First-principles data

Crystal	Symmetry	measured	Method	Bulk modulus [GPa]
monoclinic Y2ThRu6	C2/c, monoclinic	-	PBEsol	186
Hf2(CN2)F6	P4/mbm	-	r2SCAN	95
triclinic AgCuF4	P-1, triclinic	-	r2SCAN+U	58
Cu2WSe4	I-42m	-	r2SCAN	21
orthorhombic TiZnGe	Cmcm, orthorhombic	-	r2SCAN	108
MgSn3Se4S2Cl2	P-3m1	-	r2SCAN+rVV10	30
monoclinic Sr3WO6	P21/c, monoclinic	-	r2SCAN	117
monoclinic RbTlVO3	P21/m, monoclinic	-	r2SCAN+U	31
SrSi2	P63/mmc	SrSi2 (SrSi2 type, P4332): bulk modulus = 50.3 GPa	r2SCAN	60
ZrTiO4	P2/c	ZrTiO4 (columbite-type (alpha-PbO2), disordered cations, Pbcn): bulk modulus = 144 GPa (ceramic, 300 K, high-pressure x-ray diffraction)	r2SCAN+rVV10	220
cubic NaPb2IO6	Pa-3, cubic	-	r2SCAN	56
In2Se3	Cc	In2Se3 (beta' (monoclinic, layered), C2/m): bulk modulus = 41.7 GPa (powder, synchrotron XRD in diamond anvil cell)	r2SCAN+rVV10	33
monoclinic WO3	P2, monoclinic	WO3 (P21/c): bulk modulus = 27 GPa	r2SCAN	129
trigonal Sc5S4Cl2	P3m1, trigonal	-	r2SCAN	40
hexagonal WMoSe2S2	P-6m2, hexagonal	-	r2SCAN+rVV10	55
NiZnGa2	P42/mnm	-	r2SCAN	100